Calculated properties

Calculations on hcp Cd with PBEsol yield a V/N of 21.1 A^3/atom. Measurements on it find a volume of 21.59 Å³/atom (diffraction).